Simulation summary

Calculations on TiRhCuGa in F-43m (+1.2% biaxial strain in the (111) plane) with HSE06 hybrid DFT yield an average DOS within approximately ±0.2 eV of the Fermi level of 0.617 states/eV per atom, an average Fermi velocity of 3.814 10⁵ m/s, an energy difference ΔE with respect to the unstrained lattice of 3.492 meV per atom and a direction-averaged in-plane stress σip (positive for tension) of 3.464 GPa. Calculations on CrB-type tungsten monoboride (-1.2% uniaxial strain parallel to [010]) with r2SCAN meta-GGA yield a lattice parameter a of 3.175 Å, a b of 8.356 Å, a length of lattice vector c of 3.106 Å, a D_calc of 15.69 g cm⁻³, a nearest-neighbor distance averaged over all atoms of 2.096 Å and a shortest center-to-vertex distance in the B coordination polyhedron of 1.866 Å. In the lab, WB (Cmcm) shows a = 3.135, b = 8.454, c = 3.066 Å (on the paper's own axes). In the lab, unstrained WB (β, Cmcm) shows a density of 16 g/cm³. Calculations on In2 Mg1 O6 Sn1 in #164 with PET-OMat-S+D3(BJ) (machine-learned potential) yield an average volume per atom of 13.2 Å3/atom. With r2SCAN meta-GGA, we obtain for fluorite-type lanthanum dihydride in #225 an average DOS within approximately ±0.4 eV of the Fermi level of 0.299 states/eV per atom, a direction-averaged Drude plasma frequency of 3.962 eV and a ρ0λ averaged over transport directions of 17.43 10⁻¹⁶ Ω m². Experiment gives LaH2 (Fm-3m) a plasma energy of 3.88 eV (film, ellipsometry). Calculations on In1 Pt2 Zn1 in #25 (-0.5% (010) biaxial strain) with HSE06 hybrid DFT (remark: without LO-TO splitting) yield a highest-frequency Γ mode without LO–TO splitting of 190 1/cm. Calculations on O6 Pb2 Ti1 in #162 with DFT (PBEsol) yield a Debye characteristic temperature from elastic data of 436.8 K. Calculations on K2Mg3SiP4 in C222 with DFT (PBEsol) yield a speed of sound (shear waves, polycrystal) of 2.583 km/s and a Debye characteristic temperature from elastic data of 298.1 K. Calculations on At3 Ba4 H4 I1 in #107 with DFT (PBEsol) yield a harmonic average of the effective mass of holes over crystal directions of 0.568 m_0, an arithmetic mean of the Voigt and Reuss shear moduli of 16.14 GPa, a VRH-averaged elastic modulus E of 40.39 GPa, an elastic tensor component C11 of 59.49 GPa and an elastic tensor component C12 of 13.91 GPa. Calculations on Pt1 Sn1 Y1 in #186 with DFT-LDA yield an E_f of -1.07 eV per atom. With DFT (PBEsol), we obtain for Ca2Pt3Ag in R-3m (on the lattice of Ca2Pt3Cu) an average DOS within approximately ±0.2 eV of the Fermi level of 0.590 states/eV per atom, a direction-averaged Drude plasma frequency of 4.439 eV, a Drude plasma frequency for light polarized in the basal plane of 4.615 eV, a Drude ħω_p (c-axis component) of 4.063 eV, a ρ0λ averaged over transport directions of 13.20 10⁻¹⁶ Ω m² and a basal-plane ρλ of 12.39 10⁻¹⁶ Ω m². Calculations on Ge1 Li2 Se3 in #44 (+1% (001) biaxial strain) with DFT (PBEsol) yield an energy difference ΔE with respect to the unstrained lattice of 0.601 meV per atom and a direction-averaged in-plane stress σip (positive for tension) of 0.412 GPa. Calculations on Ba5 N2 S2 in #12 with AM05 yield a computed band gap of 0.78 eV. Calculations on Co1 Ta5 in #65 with HSEsol (remark: without LO-TO splitting) yield a highest-frequency Γ mode without LO–TO splitting of 216 1/cm. With HSE06 hybrid DFT, we obtain for Cd3 Sn1 in #221 an arithmetic mean of the Voigt and Reuss shear moduli of 6.12 GPa, a VRH-averaged elastic modulus E of 17.62 GPa, an elastic tensor component C11 of 69.66 GPa, an elastic tensor component C12 of 38.51 GPa, an elastic tensor component C13 of 40.71 GPa and an elastic tensor component C33 of 60.89 GPa. With GW (G0W0 from PBEsol), we obtain for S3 Se1 Zr2 in #12 a computed direct band gap of 1.479 eV. With DFT (PBEsol), we obtain for Ag2Rh3Zn in P4/mmm a speed of sound (shear waves, polycrystal) of 2.286 km/s and a Debye characteristic temperature from elastic data of 314.3 K.